First-principles data

In experiments on Mn3Ge (D0_22, I4/mmm), the saturation moment per atom is 0.23 μB (298 K, composition Mn3.4Ge). When cubic Heusler Mn3Ge (space group Fm-3m) is calculated with AM05 (remark: doubtful), the magnetization M is 0.27 μB per atom. In the lab, GeTe (R3m) shows a shear modulus of 23.4 GPa (ultrasonic pulse-echo time of flight) and a Young's modulus of 58.5 GPa (rhombohedral, ceramic, 300 K, derived from ultrasonic sound velocities). We ran PBE on α-germanium monotelluride (space group R3m, no. 160) and found that its G$_{Hill}$ is 22.71 GPa, its modulus of elasticity (Hill average) is 54.96 GPa, its C$_{11}$ is 86.00 GPa, its C$_{12}$ is 17.93 GPa and its C$_{13}$ is 17.58 GPa. As measured, PtGe (Pnma) has a = 5.732, b = 3.701, c = 6.088 Å (diffraction, on the paper's own axes). When MnP-type platinum monogermanide (-1% uniaxial deformation along [010]) is calculated with PBE, the length of lattice vector a is 5.854 Å, the unit-cell edge length b is 3.706 Å, the c-axis length is 6.207 Å, the theoretical density is 13.21 g cm⁻³, the average distance from each atom to its closest neighbor is 2.514 Å and the minimum first-shell distance around Pt is 2.514 Å. We ran LDA on cubic As$_4$Sn$_3$ (space group P$\bar{4}$3m, no. 215) and found that its volume is 26.2 Å³ per atom. We ran PBE on Mn2V4Si5 (space group Ibam) and found that its volume is 13.1 Å³ per atom. When cubic BiCo$_2$Ti (space group Fm$\bar{3}$m, no. 225) (at the lattice parameters of TiCo$_2$Sn) is calculated with PBEsol, the near-Fermi-level density of states (DOS, window half-width ≈ 0.2 eV) is 1.208 states/eV per atom, the average v$_F$ is 1.693 10⁵ m/s, the largest atomic spin magnetic moment is 0.002 μ_B and the spin polarization near the Fermi level is -52.94 %. When hexagonal GePdW (space group P$\bar{6}$2m, no. 189) is calculated with PBEsol, the near-Fermi-level density of states (DOS, window half-width ≈ 0.2 eV) is 0.694 states/eV per atom. When tetragonal Hf$_2$N$_5$Nb$_2$Zr (space group I4mm, no. 107) ((100) in-plane biaxial strain of +1.6%) is calculated with PBE, the c-axis length is 22.97 Å, the theoretical density is 10.03 g cm⁻³, the average distance from each atom to its closest neighbor is 2.247 Å, the minimum first-shell distance around N is 2.230 Å, the largest N–ligand distance in the first coordination shell is 2.396 Å and the relative change in the (100) interplanar spacing is -1.107 %. When trigonal ordered Sc$_{0.5}$Al$_{0.5}$N (space group P3m1, no. 156) (under 5 GPa pressure) is calculated with PBE0, the computed min. direct gap is 5.466 eV. We ran r2SCAN on trigonal F$_6$FeMgSr (space group P$\bar{3}$1c, no. 163) and found that its largest atomic spin magnetic moment is 3.700 μ_B. When monoclinic HfO$_8$Ti$_2$V (space group Pm, no. 6) is calculated with BLYP (remark: doubtful: the gap is so narrow that the bands may be inverted), the average electron effective mass is 1.45 m₀. We ran PBEsol on trigonal CoO$_2$Zn (space group P3m1, no. 156) (remark: not the ground state) and found that its average v$_F$ is 1.033 10⁵ m/s and its largest atomic spin magnetic moment is 2.462 μ_B. When rhombohedral MgO$_6$ZnZr$_2$ (space group R3, no. 146) is calculated with PBE (remark: doubtful), the E$_{form}$ is -2.82 eV/atom. We ran PBEsol on TiSiO4 (space group Pmma) (remark: doubtful) and found that its directionally averaged hole effective mass (harmonic mean) is 1.273 m₀. We ran PBEsol on orthorhombic ordered Si$_{1.5}$Ge$_{0.5}$C (space group Imm2, no. 44) and found that its volume is 13.0 Å³ per atom. We ran HSE06@PBE on monoclinic As$_2$CdMgO$_7$ (space group C2, no. 5) (at the lattice parameters of MgZnAs$_2$O$_7$) and found that its computed energy gap is 4.11 eV. We ran PBE on orthorhombic KO$_6$ScSn$_2$ (space group Pmm2, no. 25) ((010) in-plane biaxial strain of -1.5%) and found that its volume is 13.8 Å³ per atom. When monoclinic ordered Ta$_{0.5}$Nb$_{0.5}$N (space group P2/m, no. 10) (under 3 GPa pressure) is calculated with LDA, the largest Nb–ligand distance in the first coordination shell is 2.218 Å and the change in cell volume is -0.823 %. We ran MACE-MPA-0 (machine-learned potential) on Nb2Zr2TiN5 (space group R-3m) and found that its volume is 11.2 Å³ per atom. We ran optB88-vdW on rhombohedral F$_4$PbSr (space group R$\bar{3}$m, no. 166) and found that its bulk modulus K is 79 GPa. Measurements on In0.5Ga0.5P (alloy, F-43m) find a band gap of 1.9 eV (298 K, direct, random alloy (disordered Ga/In)). When CuAu-type In$_{0.5}$Ga$_{0.5}$P is calculated with GW (G₀W₀@PBEsol), the computed energy gap is 1.51 eV. We ran r2SCAN on a sheet of Ga4TeSeS2 and found that its length of lattice vector a is 3.768 Å, its unit-cell edge length b is 6.502 Å, its average distance from each atom to its closest neighbor is 2.430 Å, its geometric thickness (center to center of the outermost atoms) is 4.851 Å, its minimum first-shell distance around Ga is 2.384 Å and its largest Ga–ligand distance in the first coordination shell is 2.616 Å. When monoclinic AlN$_3$ScY (space group C2/m, no. 12) is calculated with PBEsol (remark: doubtful: it includes the strain energy of another functional's geometry), the E$_{form}$ is -1.66 eV/atom. As measured, TlI (Pm-3m) has a volume of 36.99 Å³/atom (diffraction). When cubic thallium(I) iodide (space group F$\bar{4}$3m, no. 216) is calculated with rev-vdW-DF2, the volume is 59.9 Å³ per atom. When tetragonal AsBaPPd$_2$ (space group P4mm, no. 99) is calculated with PBEsol, the computed energy gap is 0.00 eV. Experimentally, unstrained BN (hexagonal, AA' stacking, P63/mmc) has a highest zone-centre phonon of 1366 cm⁻¹ (Raman spectroscopy). When BN (space group Fmm2) (-3% uniaxial strain along [001]) is calculated with LDA (remark: without LO-TO splitting), the maximum zone-center phonon frequency (no LO-TO splitting) is 1497 cm-1. When monoclinic GeN$_4$Si$_2$ (space group Pm, no. 6) (under 3 GPa pressure) is calculated with PBEsol, the computed energy gap is 3.79 eV. We ran Stillinger-Weber (force field) on monoclinic ordered ZnS$_{0.25}$Se$_{0.75}$ (space group Pm, no. 6) and found that its energy measured from that of the Cm ordering with an unlike-pair fraction of 42% is 1.054 meV/atom. When rhombohedral CdPbSSe (space group R3m, no. 160) (under 1 GPa pressure) is calculated with PBEsol, the lowest optical phonon frequency at Γ (imaginary shown as negative) is 67.96 cm-1. When cubic CrRh$_3$ (space group Pm$\bar{3}$m, no. 221) is calculated with PBEsol, the E$_{form}$ is -0.12 eV/atom. When a 2D form of AlGaP$_2$S$_6$ is calculated with PBEsol, the CBM depth below vacuum is 3.69 eV. We ran LDA on a 2D form of GaIn$_2$S$_9$Sb$_3$ (remark: doubtful) and found that its E$_{vac}$ − E$_{VBM}$ is 5.66 eV.